Computed values

[r2SCAN+D3(BJ)] C6N12O16 (P21/c), at 1 GPa: cell volume per atom = 11.0 Å³/atom [measured: C6N12O16 (P21/c) at ambient pressure: volume 12.14 Å³/atom (298 K, diffraction)]
[MACE-MPA-0 (machine-learned potential)] Cu8U3ScSi8 (I4mm), +3% equibiaxial strain in (001): cell volume per atom = 15.9 Å³/atom
[DFT (r2SCAN)] ordered Os2Si1.5Ge1.5 (C222): cell volume per atom = 14.8 Å³/atom
[DFT (r2SCAN)] In2Ir2Ca (I4/mmm): cell volume per atom = 21.7 Å³/atom
[DFT (PBEsol)] Ga2AlB2As5 (P1): cell volume per atom = 18.8 Å³/atom
[DFT (PBEsol)] Lu2SSe2 (C2/m), atomic ordering with Immm symmetry (remark: doubtful: it relaxed to a cell whose proportions differ from the given one's by over 8%): cell volume per atom = 25.0 Å³/atom
[DFT (PBEsol)] ordered In0.5Al0.5P0.5As0.5 (Pmm2): cell volume per atom = 24.1 Å³/atom
[MACE-MPA-0 (machine-learned potential)] ordered BeAl0.5Ga0.5SiN3 (P1): cell volume per atom = 9.3 Å³/atom
[hybrid DFT (HSE06)] Ag6Ge2O7 (P21), -1% uniaxial strain parallel to [001]: cell volume per atom = 15.1 Å³/atom [measured: unstrained Ag6Ge2O7 (P21): volume 14.50 Å³/atom (diffraction)]
[hybrid DFT (HSE06)] BaNaP (F-43m): cell volume per atom = 32.5 Å³/atom [measured: BaNaP (P-62m): volume 28.37 Å³/atom (diffraction)]
[DFT (r2SCAN)] PbCoIrMn (F-43m): cell volume per atom = 15.5 Å³/atom
[MACE-MPA-0 (machine-learned potential)] ordered In0.5Al0.5N (P-4m2), at a pressure of 2 GPa: cell volume per atom = 12.8 Å³/atom
[SevenNet-l3i5 (machine-learned potential)] CaAgAs (P63mc): cell volume per atom = 22.6 Å³/atom [measured: CaAgAs (P-62m): volume 21.32 Å³/atom (diffraction)]
[PET-MAD-S 1.6 (machine-learned potential)] In7N3Sb2As2 (P1), at a pressure of 1.5 GPa: cell volume per atom = 22.8 Å³/atom
[DFT (PBEsol)] Pb2MgZnSe4 (Pmmm): cell volume per atom = 24.4 Å³/atom
[DFT (PBEsol)] Zn4PbS5 (I-4m2): cell volume per atom = 21.6 Å³/atom
[PET-OMAD-S (machine-learned potential)] ordered YGa0.5Al0.5N2 (C2/m), -1% uniaxial strain parallel to [010]: cell volume per atom = 11.5 Å³/atom
[DFT (PBEsol)] VSrO3 (P21/m): cell volume per atom = 14.9 Å³/atom [measured: VSrO3 (Pm-3m): volume 11.33 Å³/atom (diffraction)]
[PET-OMat-S (machine-learned potential)] TlSe-type In0.5Ga0.5Se, +2.4% equibiaxial strain in (001): cell volume per atom = 27.9 Å³/atom
[vdW-DF3-opt1] cubic TaCsO3: cell volume per atom = 13.8 Å³/atom
[DFT (PBEsol)] W3Pb (Pm-3n): cell volume per atom = 17.0 Å³/atom
[SevenNet-l3i5 (machine-learned potential)] Co2MnCrZr2 (Cmcm), -1.5% equibiaxial strain in (100): cell volume per atom = 14.1 Å³/atom
[MACE-MPA-0 (machine-learned potential)] GeSi12C (R3m), +1.5% equibiaxial strain in (0001): cell volume per atom = 19.7 Å³/atom
[DFT (PBEsol)] Co2RuNi2Al5 (P4mm): cell volume per atom = 11.9 Å³/atom